First-principles data

HgPbSe2 (space group P4/mmm, tetragonal), using the HgPbS2 cell parameters by PBEsol (remark: without LO-TO splitting) => maximum zone-center phonon frequency (no LO-TO splitting) 169 cm-1
In2PBr (space group P-6m2), at 1 GPa by rev-vdW-DF2 => unit-cell parameter a 4.143 Å, c-axis lattice parameter 18.00 Å, density ρ 4.228 g cm⁻³, ⟨d_NN⟩ 2.713 Å, average distance from the Br site to its 3 nearest neighbors 2.951 Å
Mn3ZnN (space group Pm-3m) by BLYP (remark: not the ground state; doubtful) => volume per atom 12.4 Å³ per atom [experiment: volume 11.88 Å³/atom (diffraction)]
CoGa3 (space group P42/mnm, tetragonal) by TPSS (remark: doubtful: it includes the strain energy of another functional's geometry) => E_form -0.29 eV atom⁻¹ [experiment: formation enthalpy -118 kJ/mol (give or take 0.023, by high-temperature direct synthesis calorimetry)]
WMoSe4 (space group Pmmn), +0.5% biaxial strain in the (010) plane by GFN1-xTB (tight binding) => volume per atom 19.5 Å³ per atom
YInN2 (space group R-3m, rhombohedral), at a pressure of 1.5 GPa by HSE06@PBE => computed E_gap 2.85 eV
GeSi11 (space group Cm, monoclinic) by PBE => hole conductivity effective mass (directional harmonic mean) 0.207 m_0, G_H 61.00 GPa, modulus of elasticity (Hill average) 148.1 GPa, Hill-averaged Poisson ratio 0.214, Vickers hardness (empirical model) 9.211 GPa
NaBiNb2O6 (space group Fm-3m, cubic) by r2SCAN => density of electronic states g(E) within roughly 0.2 eV on either side of the Fermi level 0.342 states/eV per atom